First-principles data

- cubic RuGe (Pm-3m): HSE06 volume 13.4 Å3/atom
- Co3Ni5 (P2/m): PBEsol longitudinal sound velocity vl (polycrystalline) 6.500 km/s, isotropic aggregate VS 3.587 km/s, Debye temperature from elastic constants 545.3 K
- LaInOSe2 (P4/nmm): MACE-MPA-0 (machine-learned potential) volume 23.2 Å3/atom
- rhombohedral NaMgP (R-3m): HSE06 (remark: doubtful: it includes the strain energy of another functional's geometry) formation enthalpy -0.68 eV per atom
- monoclinic AuAgS4 (P2/c): PET-OMAD-S (machine-learned potential) volume 19.6 Å3/atom
- Li2RhGa (F-43m): r2SCAN intrinsic resistivity at 300 K 8.3 μΩ-cm
- Ta3MoAsP3 (Amm2): PBEsol intrinsic resistivity at 300 K 24.1 μΩ-cm
- Ti2TaAl (Fm-3m): rVV10 electronic density of states near the Fermi level (within about 0.2 eV) 1.093 states/eV per atom, average vF 2.953 10⁵ m/s
- anti-ThCr2Si2-type Gd2BiO2, (001) plane strained biaxially by -2%: r2SCAN total magnetic moment per atom 2.80 μB/atom
- CsI2 (C2/m): PET-OMAD-S (machine-learned potential) volume 51.3 Å3/atom
- trigonal TiWNbC3 (P3m1): N12 volume 10.2 Å3/atom
- MoCoRh5Al (Pmmm): HSEsol volume 12.9 Å3/atom
- tetragonal LaO2 (I4/mmm): r2SCAN formation enthalpy -2.60 eV per atom
- hexagonal HfPtSi (P63mc): LDA volume 16.3 Å3/atom; vs experiment: HfPtSi (Pnma): volume = 15.91 Å³/atom (diffraction)
- Mg3Zn2O5 (C2/m): r2SCAN+D3(BJ) volume 9.3 Å3/atom
- orthorhombic B4P3Sb (Amm2): r2SCAN volume 13.2 Å3/atom
- Pt3Ag (P-6m2): PET-MAD-S 1.6 (machine-learned potential) volume 15.8 Å3/atom; vs experiment: Pt3Ag (Pm-3m): volume = 14.83 Å³/atom (diffraction)
- tetragonal RbKLi2Se2 (P4mm): WC volume 25.1 Å3/atom
- ZnSiN2 (R-3m), +0.5% uniaxial strain along [11-20]: PBEsol volume 8.6 Å3/atom
- Ta2MoIr (P4/mmm): PBEsol calculated energy gap 0.00 eV
- tetragonal AcAgOTe (P4/nmm): PBEsol me* 0.17 m_0
- tetragonal Na3VO8 (I-42m): HSE06 calculated energy gap 3.03 eV
- SrMgZn (P4/nmm): PBEsol formation enthalpy -0.15 eV per atom
- tetragonal TaPd4 (I4/m): PBEsol minimum optical phonon frequency ω_min at the Γ point (imaginary modes negative) 119.1 cm^-1
- orthorhombic KCuTe (Cmcm): r2SCAN reciprocal of the direction-averaged inverse hole effective mass 0.791 m_0
- LaPdSn (P-6m2): MACE-MPA-0 (machine-learned potential) formation enthalpy -0.92 eV per atom
- tetragonal Co2ZrGe2 (I4/mmm), (110) plane strained biaxially by +1.6%: optB88-vdW calculated energy gap 0.00 eV
- orthorhombic Ni2AgSn (Cmcm): MACE-MPA-0 (machine-learned potential) (remark: without LO-TO splitting) highest Γ-point phonon frequency 204 cm^-1
- tetragonal LuZr4 (I4/m): r2SCAN (remark: doubtful) intrinsic resistivity at 300 K 77.0 μΩ-cm
- Hg4CdSeTe4 (R3m), +3.6% shear strain between [11-20] and [0001]: PBEsol energy relative to the unstrained structure 1.571 meV per atom, shearing stress 0.423 GPa
- rhombohedral Al4P3As (R3m), (0001) plane strained biaxially by -1.5%: r2SCAN energy relative to the unstrained structure 5.981 meV per atom, half-trace of the in-plane stress tensor (compression negative) -3.081 GPa
- SnCd3SSe3 (R3m), at 1 GPa: LAK electronic density of states near the Fermi level (within about 0.2 eV) 0.083 states/eV per atom